formula  symmetry  system  functional  remark  result  experimental value
tetragonal spinel LiZnNbO4  P4322, No. 95  W_Nb, 1/4 substitution  DFT-PBEsol  -  calculated max. energy gap near EF 2.710 eV; calculated ε(lowest unoccupied) − ε(highest occupied) 0.000 eV  -
orthorhombic Co2Si  -  In_Si, 1/8 substitution  DFT-PBE  -  electronic density of states near the Fermi level (within about 0.4 eV) 1.036 states/eV per atom; spin polarisation near the Fermi level -18.27 %; net magnetic moment of the simulation cell (spin only) 6.954 Bohr magnetons; maximum site-projected spin moment 0.706 Bohr magnetons  -
rutile SnO2(100) slab  -  11.9 Å thick film  DFT-PBEsol  -  ionisation energy 8.05 eV  SnO2 (rutile, P42/mnm): ionisation energy = 8.5 eV
Zn5S3Se2  Cm, No. 8  neutral V_S (site 1 of 3), relative to the pure elements, supercell of 30 atoms  PET-OMAD-S (machine-learned potential)  -  defect formation enthalpy ΔHf 3.65 eV  -
phenacite-type Ge3N4  -  C_N (site 2 of 2), 1/16 substitution  DFT-PBE  -  net magnetic moment of the simulation cell (spin only) 1 Bohr magnetons; maximum site-projected spin moment 0.248 Bohr magnetons  -
Sn6As3I2Cl  C2/m, No. 12  -  DFT-PBEsol  -  electronic density of states near the Fermi level (within about 0.4 eV) 0.138 states/eV per atom  -
FeB  Cmcm  (001) surface, 5.9 Å film  PET-OMat-S (machine-learned potential)  -  surface energy γ 3.03 J m⁻²  -
Li3PSe3S  Cm, No. 8  -  PBE+D3(BJ)  doubtful: it includes the strain energy of another functional's geometry  ΔHf -0.82 eV per atom  -
Ti2N2O  Cmc21, No. 36  -  MACE-MPA-0 (machine-learned potential)  without LO-TO splitting  highest optical phonon frequency at Γ 743 cm^-1  -
Ge2SSe  -  Al substituting for Ge (next to 2 S and 1 Se) in a sheet, 25% Al  DFT-PBEsol  doubtful: the moment doesn't fit the electron count, so bands are partly filled on this k-mesh  net magnetic moment of the simulation cell (spin only) 0.875 Bohr magnetons; maximum site-projected spin moment 0.184 Bohr magnetons  -
Li2TaNbO6  R-3, No. 148  -  DFT-PBE  -  calculated max. energy gap near EF 2.786 eV; calculated ε(lowest unoccupied) − ε(highest occupied) 2.786 eV  -
InGaAsSb  Pm, No. 6  neutral V_In (site 3 of 3), relative to the pure elements, supercell of 24 atoms  MACE-MPA-0 (machine-learned potential)  -  defect formation enthalpy ΔHf 1.52 eV  -
BeGeAsP  Pm  -  DFT-PBE  -  volume 19.1 A^3/atom  -
Hf3Zr3N6SO2  Cm, No. 8  -  DFT-r2SCAN  -  calculated band gap Eg 1.64 eV  -
Ge3Si2C  Imm2  neutral Ge vacancy (next to 4 Si), 30-atom cell  DFT-PBEsol  -  electronic density of states near the Fermi level (within about 0.4 eV) 0.098 states/eV per atom  -
Ga4Se3S  P3m1, No. 156  neutral Cu_i, relative to the pure elements, supercell of 32 atoms  PBE+D3(BJ)  -  defect formation enthalpy ΔHf 1.99 eV  -
1T-SnSe2  -  -  MS2  -  calculated band gap Eg 0.62 eV  band gap = 1.23 eV (piezoreflectance and absorption)
BaGeO3  P212121  -  DFT (LDA)  -  calculated band gap Eg 3.58 eV  -
B1 PbSe(001) slab  -  12.2 Å thick film  DFT-PBE  -  conduction band minimum below the vacuum level 3.49 eV  PbSe (Fm-3m): electron affinity = 4.2 eV
Mg3Se2S(010) slab  Cmc21, No. 36  3.6 Å thick film  DFT-PBEsol  -  surface energy γ 0.42 J m⁻²  -
NbSi5C3Ge3  P3m1  N substituting for C (site 3 of 3), 16.7% N  DFT (LDA)  -  electronic density of states near the Fermi level (within about 0.4 eV) 0.307 states/eV per atom  -
CaIn2P2(11-20) slab  P63/mmc, No. 194  4.0 Å thick film  PW91  -  ionisation energy 4.14 eV  -
CsCaCl3  Cmmm, No. 65  neutral V_Ca, -1.5% biaxial strain in the (110) plane of the ordered structure, 30-atom supercell  r2SCAN0  -  calculated max. energy gap near EF 6.645 eV; calculated ε(lowest unoccupied) − ε(highest occupied) 0.785 eV; net magnetic moment of the simulation cell (spin only) 2 Bohr magnetons; maximum site-projected spin moment 0.301 Bohr magnetons  -
Hf2Ti4C3N3  C2, No. 5  neutral V_C (site 2 of 3), relative to the pure elements, supercell of 36 atoms  PET-MAD-S 1.6 (machine-learned potential)  -  defect formation enthalpy ΔHf 1.54 eV  -
PtNiSi2  P4mm  (110) surface, 6.9 Å film  DFT (LDA)  -  work function Φ 5.24 eV  -
rutile VO2  P42/mnm  (100) surface, 4.5 Å film  DFT (LDA)  -  electronic density of states near the Fermi level (within about 0.2 eV) 0.928 states/eV per atom  -
LaTaO4  Cmc21, No. 36  neutral La_i, 24 atoms per supercell  DFT (LDA)  -  maximum host-atom displacement Δr_max 0.595 angstrom  -
LiBiO3  R-3, No. 148  -  DFT-r2SCAN  -  a 5.457 angstrom; c-axis lattice parameter 14.46 angstrom  -
EuMnCoAs2(100) slab  I-4m2, No. 119  7.9 Å thick film  DFT-PBEsol  -  magnetic moment 1.83 μ_B/atom  -
AlB2N2P  Imm2, No. 44  -  MACE-MPA-0 (machine-learned potential)  without LO-TO splitting  highest optical phonon frequency at Γ 776 cm^-1  -
La2Ni2In  P4/mbm, No. 127  neutral V_In, relative to the pure elements, supercell of 30 atoms  DFT-PBEsol  -  defect formation enthalpy ΔHf 1.75 eV  -
Hf2TaNbC4(010) slab  C2/m, No. 12  8.1 Å thick film  DFT-PBE  -  mean distance to the closest neighbouring atom 2.176 angstrom; vertical distance between the film's topmost and bottommost nuclei 6.387 angstrom; closest atom–atom distance 2.082 angstrom  -